Q: What does DFT-LDA give for ScGa₂In₃N₆ [C2/m]?
A: The CBM effective mass is 0.14 m₀.

In the lab, Ru (P63/mmc) shows a volume of 13.55 Å³/atom (diffraction).
Q: What does DFT (PBEsol) give for fcc ruthenium?
A: The volume is 13 Å3/atom.